1. Cr3NPd [Pm-3m]: r²SCAN cell parameter a 3.806 Å, density 8.327 g/cm^3, mean NN distance 2.061 Å, mean separation ⟨d⟩ between palladium and its 12 closest neighbors 2.691 Å [measured: a = 3.889 Å (experimental column of Table 9.1)]
2. scandium tantalate [I-4m2]: GGA-PBEsol C13 123.9 GPa, C33 188.8 GPa, C44 32.40 GPa, Poisson's ratio (Hill) 0.358, polycrystalline longitudinal elastic wave velocity v_l 6.407 km s⁻¹, v_t (polycrystal) 3.010 km s⁻¹
3. AgAuC6CuNa3 [Cm]: HSE mean separation ⟨d⟩ between silver and its 2 closest neighbors 2.045 Å, mean separation ⟨d⟩ between copper and its 2 closest neighbors 1.861 Å
4. Sc2NiZn [Fm-3m]: GGA-PBEsol (remark: without LO-TO splitting) maximum zone-center phonon frequency (no LO-TO splitting) 246 cm⁻¹
5. TiNbGe [P-62m]: r²SCAN cell parameter a 6.889 Å, length of lattice vector c 3.602 Å, density 7.181 g/cm^3, mean NN distance 2.613 Å, smallest separation between any niobium atom and another atom 2.746 Å
6. KTe [Pbam], -1.6% biaxial strain in the (001) plane: r²SCAN wavenumber of the lowest-lying optical phonon at the Brillouin zone centre (negative if imaginary) 27.52 cm⁻¹
7. rhombohedral alite (tricalcium silicate): PET-MAD-S 1.6+D3(BJ) (machine-learned potential) volume 13.5 Å³ per atom [measured: volume = 13.10 Å³/atom (diffraction)]
8. InAl3SbAs3 [Pm]: HSE average electron effective mass 0.12 m0
9. LiO8 [Cm], +4.5% shear strain between [010] and [100]: r2SCAN+D3(BJ) (remark: doubtful: the cells may differ in a second way, such as a distortion that only some of them made, so their differences needn't come from the stated change) density of states within about 0.2 eV of the Fermi energy 0.292 states/eV per atom
10. La6OSSc2 [Fm-3m]: GGA-PBEsol density of states within about 0.4 eV of the Fermi energy 1.232 states/eV per atom, G_VRH 27.66 GPa, Young's modulus (Voigt–Reuss–Hill average) 71.25 GPa, ω_max(Γ) of the simulation cell 343.8 cm⁻¹, Poisson's ratio (Hill) 0.288, polycrystalline longitudinal elastic wave velocity v_l 4.085 km s⁻¹
11. NbRu2Ti [Cmcm]: r²SCAN (remark: doubtful: the average over energy may be far from the value at the Fermi level itself, and can even change the other way) density of states within about 0.2 eV of the Fermi energy 0.997 states/eV per atom
12. Bi2O6S [Ccce]: MACE-MPA-0 (machine-learned potential) G_VRH 40.91 GPa, Young's modulus (Voigt–Reuss–Hill average) 111.1 GPa, Poisson's ratio (Hill) 0.358, polycrystalline longitudinal elastic wave velocity v_l 4.963 km s⁻¹, v_t (polycrystal) 2.333 km s⁻¹, θ_D^el 329.1 K